Simulation summary

Formula  Space group  Functional  Remark  Formation energy [eV per atom]  measured
NbWCSi  Pmm2  r²SCAN  -  -0.06  -
B2 LuMg  Pm-3m  PBEsol  -  -0.02  -
TiZrN2  P-6m2  MACE-MPA-0 (machine-learned potential)  -  -1.65  -
Ba2CaN2  I4/mmm  PET-OMat-S (machine-learned potential)  -  -0.29  -
LaB6  Pm-3m  MS2  -  -0.57  formation enthalpy -400.4 kJ/mol (298 K, solution calorimetry in Pt)
Al3RuPtRh  P4mm  PBEsol  -  -0.95  -
Sn2CuNi  P-3m1  PBEsol  -  -0.19  -
ZrHfSiN3  I4mm  r²SCAN  -  -1.14  -
TiTa2C3  Immm  r²SCAN  doubtful: it includes the strain energy of another functional's geometry  -0.88  -
rocksalt CdTe  Fm-3m  PET-OMAD-S (machine-learned potential)  -  -0.26  CdTe (sphalerite, F-43m): formation enthalpy -24.3 kcal/mol
Hf2CO  P-3m1  r²SCAN  -  -1.87  -
GaAgRuTi  I-4m2  PBE  -  -0.22  -
PtTa2W  P4/mmm  PW91  -  -0.29  -
BaAgTeF  P4/nmm  r²SCAN  doubtful: it includes the strain energy of another functional's geometry  -2.16  -
GaTi2  P63/mmc  PBEsol  -  -0.45  formation enthalpy -117 kJ/mol (give or take 0.015, by high-temperature direct synthesis calorimetry)
ScInN2  P-4m2  PET-OMat-S (machine-learned potential)  -  -0.81  -
Ru2GeSi  Fm-3m  SevenNet-0 (machine-learned potential)  -  -0.39  -
Al2GaInN4  I-42m  LDA  -  -1.10  -
CuPt7  Fm-3m  PET-OMAD-S (machine-learned potential)  -  -0.07  -
PtRhRu2  P4mm  PBEsol  -  0.00  -
Ru3NbTi2  P4/mmm  PBEsol  -  -0.57  -
WMoHfC2  R3m  r²SCAN  -  -0.25  -
LiZn3  P63/mmc  PET-OMAD-S (machine-learned potential)  -  -0.17  -
Ta2Si  I4/mcm  r²SCAN  -  -0.60  formation enthalpy -125.6 kJ/mol (298 K)
TaW3  P4/mmm  PET-OMat-S (machine-learned potential)  -  -0.08  -
WGeSi  I4mm  LDA  doubtful: it includes the strain energy of another functional's geometry  -0.18  -
MoWGeSi  Pmm2  r2SCAN+SOC  -  0.00  -
CsCl-type GaIr  Pm-3m  r²SCAN  -  -0.44  formation enthalpy -86.6 kJ/mol (give or take 0.019, by direct synthesis calorimetry)
SnBa  Cmcm  optB88-vdW  -  -0.74  -
WSiC2  P3m1  WC  -  0.29  -
LuAuGe  P63mc  SevenNet-0 (machine-learned potential)  -  -0.79  -
ZrHf3N4  Pm-3m  PBEsol  -  -1.98  -